[PBE0] zinc-blende CuCl (No. 216): formation enthalpy = -0.66 eV/atom; vs expt.: formation enthalpy -137.2 kJ/mol
[PBE0] RbPb₂Cl₅ (No. 14): formation enthalpy = -1.49 eV/atom
[optB86b-vdW] La₂O₂(SO₄) (No. 15): formation enthalpy = -2.88 eV/atom
[r²SCAN, corrected for spin-orbit coupling] hexagonal PtSn: formation enthalpy = -0.57 eV/atom; vs expt.: formation enthalpy -117.2 kJ/mol (298 K, direct calorimetry)
[PET-OMATPES (a learned potential that was trained on r²SCAN), at its own relaxed structure and not DFT's] AlB2-type NbB₂ (No. 191): formation enthalpy = -0.71 eV/atom; vs expt.: formation enthalpy -246.9 kJ/mol, or -0.853 eV/atom (hexagonal)
[optB88-vdW] MoBr₃ (No. 59): formation enthalpy = -0.59 eV/atom; vs expt.: MoBr3 (phase not stated): formation enthalpy -284 kJ/mol (298 K)
[AM05] chalcopyrite AgAlSe₂: formation enthalpy = -0.56 eV/atom
[BEEF-vdW] γ-TiAl (P4/mmm): formation enthalpy = -0.41 eV/atom; vs expt.: formation enthalpy -72.7 kJ/mol, or -0.377 eV per atom
[vdW-DF-cx] TaMn2 (P63/mmc): formation enthalpy = -0.27 eV/atom; vs expt.: formation enthalpy -43.51 kJ/mol (C14 Laves, MgZn2-type, high-temperature direct synthesis calorimetry)
[DFT (LDA)] paraelectric RbH₂PO₄ (No. 122): formation enthalpy = -2.15 eV/atom; vs expt.: formation enthalpy -1562.9 kJ/mol (298 K)
[OFR2] alpha-TiPd: formation enthalpy = -0.55 eV/atom
[revTPSS] CuSe₃Br (No. 53): formation enthalpy = -0.09 eV/atom
[vdW-DF3-opt2] cubic elpasolite Cs₂KMnF₆: formation enthalpy = -2.88 eV/atom
[DFT-PBEsol] full-Heusler Pd₂TiSn: formation enthalpy = -0.64 eV/atom
[LAK] ferroelectric LiTaO₃ (No. 161): formation enthalpy = -3.02 eV/atom; vs expt.: formation enthalpy -1419.2 kJ/mol (hexagonal, 298 K)
[DFT-HSE06] δ-Y₂S₃: formation enthalpy = -2.32 eV/atom; vs expt.: formation enthalpy -1180 kJ/mol, or -2.446 eV/atom (298 K)
[DFT-r2SCAN] scacchite (MnCl2) (R-3m): formation enthalpy = -1.62 eV/atom; vs expt.: formation enthalpy -482.4 kJ/mol (298 K)
[BLYP] KInS2 (C2/c): formation enthalpy = -1.02 eV/atom
[r²SCAN+U] Mn₃Ta₂O₈ (No. 88): formation enthalpy = -2.68 eV/atom
[rev-vdW-DF2] antifluorite Na₂S (No. 225): formation enthalpy = -1.14 eV/atom; vs expt.: formation enthalpy -89.8 kcal/mol (291 K)
[vdW-DF2] Ti4O7 (P-1): formation enthalpy = -3.31 eV/atom; vs expt.: formation enthalpy -3389.6 kJ/mol (298 K)
[r²SCAN+D3] BaV₆O₁₁ (No. 194): formation enthalpy = -2.79 eV/atom
[r²SCANh] chalcopyrite ZnGeAs₂: formation enthalpy = -0.24 eV/atom; vs expt.: formation enthalpy -73.2 kJ/mol
[DFT (LDA)] perovskite NaMnF₃: formation enthalpy = -2.53 eV/atom
[DFT (LDA)] MoOCl₂ (No. 12): formation enthalpy = -1.63 eV/atom; vs expt.: formation enthalpy -1.37 eV/atom (298 K)
[DFT-PBE] ErAu₂ (No. 139): formation enthalpy = -0.89 eV/atom
[r²SCAN+rVV10] Ru₂TiSi (No. 225): formation enthalpy = -0.98 eV/atom
[PET-OMATPES (a learned potential that was trained on r²SCAN), at its own relaxed structure and not DFT's] cubic Laves phase TaCo₂: formation enthalpy = -0.09 eV/atom
[HSE06+D3] Ba₃MgTa₂O₉ (No. 164): formation enthalpy = -3.23 eV/atom
[r²SCAN+rVV10] PrScO3 (Pnma): formation enthalpy = -3.83 eV/atom
[DFT-PBE] TaCl₃ (No. 12): formation enthalpy = -1.22 eV/atom; vs expt.: TaCl3 (phase not stated): formation enthalpy -130.5 kcal/mol, or -1.415 eV/atom (298 K)
[DFT (LDA)] AlB2-type TiB₂ (No. 191): formation enthalpy = -1.14 eV/atom; vs expt.: formation enthalpy -328 kJ/mol, or -1.13 eV/atom (298 K, calorimetry)